Simulation summary

crystal	space group	case	method	remark	result	experiment
Zr4CrMn3	P4/mmm	on the lattice of Mo4CrMn3	rMS-RPBEl	-	density of states within about 0.2 eV of the Fermi energy 1.077 states/eV per atom	-
Pu2Pt2Ga	P4/mbm	-	PBEsol	not the ground state	density of states within about 0.2 eV of the Fermi energy 3.021 states/eV per atom; near-E_F spin polarization 78.50 %; maximum local spin moment 4.628 Bohr magnetons	-
IrSbP	P21/c	+0.8% biaxial strain in the (001) plane	HSE06	-	longest Ir bond length in the first coordination shell 2.825 Å; out-of-plane strain ε_⊥ for the (001) orientation -0.402 %	-
MoPt2S6	C2/m	-	vdW-DF-C09	-	magnetization M 0.17 μ_B/atom	-
LiLa2RuO6	P21/c	+1% uniaxial strain along [100]	r2SCAN	-	unit-cell parameter a 5.600 Å; lattice parameter b 5.622 Å; c lattice constant 9.612 Å; density ρ 6.503 g cm⁻³; mean NN distance 2.057 Å; minimum distance from Ru to its nearest neighbors 1.952 Å	LiLa2RuO6 (P21/c): a = 5.553, b = 5.601 Å (295 K, powder X-ray diffraction, on the paper's own axes)
LiVPO	Pmma	-	HSE06	-	calculated energy band gap 0.00 eV	-
CrFe5Pt	R3m	-	SOGGA11	-	magnetization M 1.20 μ_B/atom	-
BeZnSeTe	Pmm2	-	r2SCAN	-	longest Te bond length in the first coordination shell 2.594 Å	-
Nb5MoCo4	P4/mmm	-1% biaxial strain in the (001) plane	PET-OMat-S (machine-learned potential)	doubtful: it relaxed to a cell whose proportions differ from the given one's by over 8%	elastic strain energy 1.989 meV/atom; average in-plane stress (tensile positive) -2.104 GPa	-
NbTi3P2	I4mm	-	PBEsol	-	calculated energy band gap 0.00 eV	-
FePtNi4	Cmmm	+3% biaxial strain in the (100) plane	r2SCAN	-	mean atomic volume 12.0 Å³ per atom	-
Ba3SrTaNbO9	P3m1	+2% biaxial strain in the (0001) plane	GW (G0W0 from HSE06)	-	calculated energy band gap 5.13 eV	-
BaCaRuInO6	F-43m	on the lattice of BaCaRuAlO6	PBEsol	-	magnetization M 0.30 μ_B/atom	-
HfH2Te2	C2/m	-	rev-vdW-DF2	-	density of states within about 0.2 eV of the Fermi energy 0.178 states/eV per atom	-
NiAg2Cu4	R3m	-	r2SCAN	-	density of states within about 0.2 eV of the Fermi energy 0.404 states/eV per atom; near-E_F spin polarization -25.98 %; maximum local spin moment 0.510 Bohr magnetons	-
Sn2WMoS8	P3m1	-	MACE-MPA-0+D3(BJ) (machine-learned potential)	-	min. optical phonon freq. at Γ (imag. as negative) 18.57 cm⁻¹	-
Hf5P4	I4/m	-	PET-OMAD-S (machine-learned potential)	-	K_0 114 GPa	-
VOCl (vanadium(III) oxychloride)	-	two-dimensional crystal, +1.2% biaxial strain in its plane	HSE06	-	magnetization M 0.67 μ_B/atom	-
InSbS2	C2/m	-	HSE06	-	heat of formation -0.42 eV per atom	-
CoCr2SnO6	R3	-	SevenNet-0 (machine-learned potential)	-	Voigt–Reuss–Hill shear modulus 58.45 GPa; polycrystalline Young's modulus (Hill) 157.5 GPa; elastic stiffness coefficient c11 265.2 GPa; elastic stiffness coefficient c12 152.5 GPa; elastic stiffness coefficient c13 127.5 GPa; elastic stiffness coefficient c33 220.2 GPa	-
IrN2	P21/c	-0.5% uniaxial strain along [010]	PBEsol	-	harmonic average of the effective mass of holes over crystal directions 0.407 m₀; elastic strain energy 0.658 meV/atom; uniaxial stress σ (positive in tension) -4.341 GPa	-
ScTa5	Cm	at 1 GPa	PBEsol	-	unit-cell parameter a 11.19 Å; lattice parameter b 2.739 Å; c lattice constant 7.345 Å; density ρ 14.35 g cm⁻³; mean NN distance 2.739 Å; average nearest-neighbor distance at the 12-coordinate Ta site 2.975 Å	-
ordered NiGe0.5Si0.5	P4/nmm	-	PBEsol	-	mean atomic volume 12.1 Å³ per atom	-
IrIn2	Fddd	-	vdW-DF-cx	-	density of states within about 0.4 eV of the Fermi energy 0.531 states/eV per atom	-
Cs2CaZn2S4	C2/m	-	PBEsol	-	mean atomic volume 25.6 Å³ per atom	-
BiSe2 (bismuth diselenide)	P-1	-	LDA	doubtful: the gap is so narrow that the bands may be inverted	harmonic average of the effective mass of holes over crystal directions 0.335 m₀	-
CO2	P42/mnm	-	SevenNet-l3i5+D3(BJ) (machine-learned potential)	-	heat of formation -1.31 eV per atom	-
Ti5MoRh4	P4/mmm	-	MACE-MPA-0 (machine-learned potential)	without LO-TO splitting	highest phonon wavenumber at q = 0 (without LO–TO splitting) 280 cm⁻¹	-
Sr4Al6O12S	I-43m	-	SevenNet-l3i5 (machine-learned potential)	-	heat of formation -3.00 eV per atom	-
Mg2ZnHgSSe3	Pm	-	PBEsol	-	calculated smallest direct gap 0.833 eV	-
BaRhPO6	P-31c	-	PBEsol	-	density of states within about 0.4 eV of the Fermi energy 0.619 states/eV per atom	-
Mn2FeSn	P4/mmm	on the lattice of Mn2FeGe	PBEsol	-	mean NN distance 2.534 Å; average nearest-neighbor distance at the 12-coordinate Sn site 2.544 Å	-